Crystal & Symmetry & System & experiment & Functional & Remark & Result \\
\hline
Cd$_7$Ir$_3$ & Im$\bar{3}$m & (111) in-plane biaxial strain of -0.5% & - & DFT-r2SCAN & - & density of states N(E) averaged over approximately E$_F$ ± 0.4 eV 0.470 states/eV per atom; strain energy 0.420 meV atom⁻¹; mean in-plane stress (negative in compression) -0.434 GPa \\
Ga$_3$Pu & Pm$\bar{3}$m & - & - & DFT (LDA) & - & density of states N(E) averaged over approximately E$_F$ ± 0.4 eV 1.070 states/eV per atom \\
SnGe5 & P21/m & +1.5% biaxial strain in the (001) plane, other dimensions held & - & DFT-PBEsol & - & density of states N(E) averaged over approximately E$_F$ ± 0.4 eV 0.078 states/eV per atom; strain energy 4.720 meV atom⁻¹; mean in-plane stress (negative in compression) 2.132 GPa \\
SnTe2 & P-6m2 & - & - & rev-vdW-DF2+SOC & doubtful & density of states N(E) averaged over approximately E$_F$ ± 0.4 eV 0.566 states/eV per atom \\
Rh$_5$NiMo$_4$Mg$_2$ & I4/mmm & (001) in-plane biaxial strain of +1% & - & DFT-PBEsol & - & density of states N(E) averaged over approximately E$_F$ ± 0.4 eV 0.692 states/eV per atom; mean in-plane stress (negative in compression) 3.389 GPa \\
ordered TiMo0.5W0.5Ag3Al3 & Fmmm & +1.2% uniaxial strain along [010] & - & DFT-PBEsol & - & density of states N(E) averaged over approximately E$_F$ ± 0.4 eV 0.696 states/eV per atom; strain energy 0.857 meV atom⁻¹; uniaxial normal stress (compression negative) 1.523 GPa \\
AuMnZr$_6$ & Cmmm & - & - & v2-sregTM & - & density of states N(E) averaged over approximately E$_F$ ± 0.4 eV 1.040 states/eV per atom \\
LuPd3Au & P1 & - & - & r2SCAN+D3(BJ) & - & density of states N(E) averaged over approximately E$_F$ ± 0.4 eV 0.481 states/eV per atom \\
Al$_2$ScGeNO & R$\bar{3}$m & - & - & TASK & - & density of states N(E) averaged over approximately E$_F$ ± 0.4 eV 0.440 states/eV per atom \\
FeMn$_2$Ba$_3$O$_9$ & P3m1 & (0001) in-plane biaxial strain of -0.75% & - & DFT-PBEsol & - & density of states N(E) averaged over approximately E$_F$ ± 0.4 eV 0.399 states/eV per atom; spin polarisation near the Fermi level 34.81 %; largest on-site spin moment 2.972 μ_B; strain energy 1.516 meV atom⁻¹; mean in-plane stress (negative in compression) -2.604 GPa \\
Hf3Zr2TiAu6 & Cmm2 & - & - & r2SCAN+D3(BJ) & - & density of states N(E) averaged over approximately E$_F$ ± 0.4 eV 0.487 states/eV per atom \\
Co$_4$SSe$_2$Te & C222 & - & - & DFT-r2SCAN & - & density of states N(E) averaged over approximately E$_F$ ± 0.4 eV 0.813 states/eV per atom \\
ZnCu$_6$O$_8$ & Fm$\bar{3}$m & -1.5% [111] uniaxial strain, lateral dimensions fixed & - & DFT (LDA) & - & density of states N(E) averaged over approximately E$_F$ ± 0.4 eV 0.466 states/eV per atom \\
Pd$_4$Nb$_3$Si$_4$ & Immm & - & - & rVV10 & - & density of states N(E) averaged over approximately E$_F$ ± 0.4 eV 0.591 states/eV per atom \\
Zr4Fe7Ge6 & Im-3m & +4.5% biaxial strain in the (001) plane & - & DFT-PBEsol & doubtful & density of states N(E) averaged over approximately E$_F$ ± 0.4 eV 0.824 states/eV per atom; spin polarisation near the Fermi level -27.59 %; largest on-site spin moment 1.388 μ_B; strain energy 50.76 meV atom⁻¹; mean in-plane stress (negative in compression) 11.71 GPa \\
Ba2YFe3O8 & P4/mmm & - & ordered moment 3.49 μB (for Fe, 295 K, neutron powder diffraction) & DFT-PBEsol & - & density of states N(E) averaged over approximately E$_F$ ± 0.4 eV 0.382 states/eV per atom; spin polarisation near the Fermi level -52.30 %; largest on-site spin moment 3.052 μ_B \\
Co3Ni5Si4 & P3m1 & - & - & BEEF-vdW & - & density of states N(E) averaged over approximately E$_F$ ± 0.4 eV 0.676 states/eV per atom; spin polarisation near the Fermi level -5.14 %; largest on-site spin moment 0.300 μ_B \\
Pt$_8$Pd$_2$CoMn & I4mm & - & - & DFT-r2SCAN & - & density of states N(E) averaged over approximately E$_F$ ± 0.4 eV 1.044 states/eV per atom; largest on-site spin moment 4.020 μ_B \\
VGeO$_4$ & Pmmm & - & - & DFT-PBEsol & - & density of states N(E) averaged over approximately E$_F$ ± 0.4 eV 0.362 states/eV per atom; spin polarisation near the Fermi level 76.54 %; largest on-site spin moment 0.874 μ_B; relative energy vs. I41md ordering -19.04 meV atom⁻¹ \\
C$_{12}$H$_{12}$Br$_4$CuN$_2$ & P$\bar{1}$ & at a pressure of 8 GPa & - & rVV10 & - & density of states N(E) averaged over approximately E$_F$ ± 0.4 eV 0.075 states/eV per atom \\
Fe4Pd4Pt5 & I4/m & - & - & DFT-r2SCAN & - & density of states N(E) averaged over approximately E$_F$ ± 0.4 eV 0.637 states/eV per atom; spin polarisation near the Fermi level -46.63 %; largest on-site spin moment 3.387 μ_B \\
CoNb$_{15}$ & Cmmm & - & - & MGGAC & - & density of states N(E) averaged over approximately E$_F$ ± 0.4 eV 1.148 states/eV per atom \\
CoMnC$_2$ & Amm2 & at a pressure of 6 GPa & - & DFT-r2SCAN & - & density of states N(E) averaged over approximately E$_F$ ± 0.4 eV 0.431 states/eV per atom; arithmetic mean of the Voigt and Reuss shear moduli 80.66 GPa; aggregate Young's modulus Y (VRH) 221.2 GPa; Poisson's ratio (Voigt–Reuss–Hill average) 0.372; aggregate compressional wave velocity V$_P$ 7.786 km/s; polycrystalline transverse sound velocity 3.520 km/s \\
CuPbSrO$_2$F$_2$ & Cmcm & - & - & DFT-PBEsol & - & density of states N(E) averaged over approximately E$_F$ ± 0.4 eV 0.244 states/eV per atom; arithmetic mean of the Voigt and Reuss shear moduli 40.72 GPa; aggregate Young's modulus Y (VRH) 107.6 GPa; Poisson's ratio (Voigt–Reuss–Hill average) 0.321; aggregate compressional wave velocity V$_P$ 4.702 km/s; polycrystalline transverse sound velocity 2.412 km/s \\